Computed values

monoclinic LaY5Sb6 in C2/m | r2SCAN | density of states within about 0.4 eV of the Fermi level 0.122 states/eV per atom
rhombohedral CaSbO3 in R-3 | Hartree-Fock | calculated smallest direct gap 9.687 eV
cubic CrAlF6 in Fm-3m | r²SCAN+rVV10 | volume 12.6 Å³/atom
rhombohedral Mg3CuO4 in R-3m | r2SCAN | density 4.482 g/cm³ | mean distance to the nearest neighbour 2.092 Å | lattice constant a 2.975 Å | lattice constant c 58.15 Å | mean distance from the Cu site to its 6 nearest neighbours 2.126 Å
NaCl-type indium(III) phosphide | BLYP | elastic constant C44 23.99 GPa | Poisson's ratio (Hill average) 0.276 | longitudinal speed of sound in a polycrystal 4.240 km/s | transverse speed of sound in a polycrystal 2.360 km/s | elastic Debye temperature 272.9 K; vs experiment: InP (F-43m): Poisson's ratio 0.292 (isotropic average of measured elastic constants), longitudinal speed of sound 4.99 km/s, transverse speed of sound 3.08 km/s; InP (zincblende, F-43m): Debye temperature 321 K (300 K)
monoclinic ordered Cs0.5Na0.5O in C2/c | HSE06 | calculated smallest direct gap 3.400 eV | hole mass (harmonic mean over directions) 2.660 m_e
triclinic C10H12N2O8S2 in P-1, +2% equibiaxial strain in (001), other strain components zero | vdW-DF3-opt1 | calculated smallest direct gap 3.190 eV
tetragonal lithium aluminum selenide (LiAlSe2) in I-42d | PBEsol | static permittivity 7.4
NaSb3O4Br2 in Amm2 | LDA | volume 17.3 Å³/atom
Sn3SeTe2 in P-3m1 | vdW-DF-C09 | calculated band gap 0.00 eV
orthorhombic AuCu5 in Pmmn, -1.5% uniaxial deformation along [001] | r2SCAN | volume 12.5 Å³/atom
Nb7Ni6 in R-3m, at 10 GPa | r2SCAN | volume 13.7 Å³/atom
hexagonal Ca3PdGa3Ge2 in P-62m, (0001) plane strained biaxially by +1% | PET-OMAD-S (machine-learned potential) | volume 20.1 Å³/atom
YTaO4 in Cmc21, +3% uniaxial strain along [001] | r2SCAN | volume 13.3 Å³/atom; vs experiment: unstrained YTaO4 (P2/c): volume 12.21 Å³/atom (diffraction)
Tl3AsS3 in R3m, +0.8% biaxial strain in the (0001) plane | PBEsol | volume 25.8 Å³/atom; vs experiment: unstrained Tl3AsS3 (R3m): volume 26.41 Å³/atom (diffraction)
rhombohedral ZnPbSSe in R3m | PET-OMAD-S (machine-learned potential) | volume 21.6 Å³/atom
tetragonal Mn5Pt4Au in P4/mmm, collinear AFM, moments changing sign from one (100) plane to the next | PBEsol | volume 14.3 Å³/atom
monoclinic germanium(IV) fluoride (GeF4) in C2/c | optB86b-vdW | calculated smallest direct gap 5.760 eV
monoclinic SrBi2O4 in C2/m, 1 GPa | rev-vdW-DF2 | calculated band gap 2.41 eV
hexagonal PbSi4O9 in P-6c2 | TM | mean electron mass 0.91 m_e
hexagonal ordered Hf1.5Zr0.5CS in P-6m2, P-6m2 ordering, 15% unlike pairs | r2SCAN | energy of formation -1.56 eV/atom
monoclinic WNb2Ge2Si4 in C2/m, +3% strain along the [001] axis, no transverse cell relaxation | LAK | density of states within about 0.2 eV of the Fermi level 0.260 states/eV per atom
cubic Mn2CoCd in F-43m | MVS (remark: not the ground state) | density of states within about 0.2 eV of the Fermi level 0.965 states/eV per atom | mean Fermi velocity 2.996 10⁵ m/s | spin polarisation near the Fermi level -66.14 % | largest spin moment on one atom 3.622 μB
tetragonal Nb4Sn3 in I4/mmm | rMS-RPBEl (remark: doubtful: it includes the strain energy of another functional's geometry) | energy of formation -0.19 eV/atom